KHgH₃ (space group Pm3̄m, #221) was studied in HSE12s, where its volume per atom equals 13.7 Å3/atom.

Fe₂CoNiGe₈ (space group Immm, #71) (biaxially strained by -0.8% in the (010) plane) was studied in DFT (PBEsol), where its density of states within about 0.4 eV of the Fermi energy equals 0.399 states/eV per atom, its spin polarisation near the Fermi level equals 18.69 %, its largest atomic spin magnetic moment equals 0.596 μ_B, its strain energy equals 2.096 meV per atom and its mean in-plane normal stress in the tension-positive convention equals -2.594 GPa.

Within DFT-LDA, Pd₅PbSb (space group P4/mmm, #123) is found to have a density of states within about 0.2 eV of the Fermi energy of 0.397 states/eV per atom.

L12 PdCu₃ was studied in DFT (PBEsol), where its volume per atom equals 12.2 Å3/atom. In experiments on it, the volume is 12.56 Å³/atom (diffraction).

La₃NbO₇ (space group Cmcm, #63) (sheared by +3.6% between the [001] and [100] axes) was studied in DFT (PBEsol), where its strain energy equals 5.411 meV per atom and its τ equals 3.280 GPa.

rock-salt indium(III) phosphide was studied in r²SCAN+D3(BJ), where its density of states within about 0.2 eV of the Fermi energy equals 0.500 states/eV per atom and its ⟨vF⟩ equals 7.149 10⁵ m/s.

Rb₂CaBr₄ (space group I4/mmm, #139) was studied in LDA+SOC, where its calculated Eg (direct) equals 3.688 eV.

Within HSE12s, TiV2W (space group Immm) is found to have a density of states within about 0.2 eV of the Fermi energy of 1.065 states/eV per atom and a ⟨vF⟩ of 3.640 10⁵ m/s.

YScCO (space group R3̄m, #166) was studied in DFT (PBEsol) (remark: doubtful: the gap is so narrow that the bands may be inverted), where its electron effective mass equals 0.29 m₀.

Within r2SCAN meta-GGA, Ti₄CrFe₃ (space group P4/mmm, #123) is found to have a density of states within about 0.2 eV of the Fermi energy of 0.618 states/eV per atom.

Mg₃CdBeSeTe₄ (space group Cm, #8) was studied in MACE-MPA-0 (machine-learned potential), where its formation energy per atom equals -0.71 eV/atom.

Within DFT (PBEsol), Co₃PtN (space group P4̄m2, #115) (remark: not the ground state) is found to have a volume per atom of 10.4 Å3/atom.

Within mBEEF, HoBi2O4I (space group P4/mmm) is found to have a largest atomic spin magnetic moment of 3.830 μ_B.

Within SG4, Zr₂MoGe₂ (space group P4/mbm, #127) is found to have a formation energy per atom of -0.80 eV/atom.

Ag₄CuAuTa₂Te₈ (space group I4̄m2, #119) was studied in PET-OMat-S (machine-learned potential) (remark: without LO-TO splitting), where its highest Γ-point phonon frequency equals 200 cm-1.

RbCrSnSe₄ (space group P1, #1) (P1 chemical order, 56% hetero-pairs) was studied in HSE06 hybrid DFT (remark: doubtful: it includes the strain energy of another functional's geometry), where its energy relative to the ordered Pm structure equals -10.83 meV per atom.

Within r²SCAN+D3(BJ), C₆At₆ (space group P2₁/c, #14) is found to have a Voigt–Reuss–Hill shear modulus of 10.03 GPa, a Hill-averaged Young's modulus of 25.49 GPa, a Poisson's ratio (Voigt–Reuss–Hill average) of 0.270, a longitudinal wave speed cL in a polycrystal of 2.154 km s⁻¹ and a polycrystalline transverse sound velocity of 1.208 km s⁻¹.

Within HSE12, FeCo₃Pd (space group P1̄, #2) (P1̄ chemical order, 75% hetero-pairs) is found to have a magnetic moment of 1.88 μ_B/atom.

Within PET-OMat-S (machine-learned potential), Ca₃MgZn₂N₂As₂ (space group Pm, #6) (remark: without LO-TO splitting) is found to have a highest Γ-point phonon frequency of 586 cm-1.

Within DFT-LDA, C₂₆H₁₈Se₂ (space group P1̄, #2) (at 2 gigapascals) is found to have a calculated band-gap energy of 1.70 eV.

L12-ordered Fe₃Pt (biaxially strained by +0.5% in the (111) plane) was studied in r2SCAN meta-GGA, where its magnetic moment equals 2.32 μ_B/atom. As measured, unstrained Fe3Pt (Cu3Au (L1_2) type, ordered, Pm-3m) has a saturation moment per atom of 2.2 μB (extrapolated to 0 K, magnetization).

Within DFT (PBEsol), Ga₃Al₂N₂Sb₃ (space group I4̄m2, #119) (remark: without LO-TO splitting) is found to have a highest Γ-point phonon frequency of 513 cm-1.

Within MACE-MPA-0 (machine-learned potential), BeAg₂SnTe₄ (space group Ama2, #40) is found to have a Voigt–Reuss–Hill shear modulus of 11.31 GPa, a Hill-averaged Young's modulus of 30.92 GPa, a highest zone-center phonon frequency of the computed cell of 430.7 cm-1, an energy relative to the ordered I4̄2m structure of 23.79 meV per atom, a Poisson's ratio (Voigt–Reuss–Hill average) of 0.367 and a longitudinal wave speed cL in a polycrystal of 3.082 km s⁻¹.

Within DFT (PBEsol), Ni₃CuIn₂ (space group P3m1, #156) (in the Au₃CuIn₂ lattice) (remark: doubtful: a control may not isolate what it is meant to, or may not be quite as described) is found to have an avg. NN distance at the Ni site (12 neighbors) of 2.852 Å.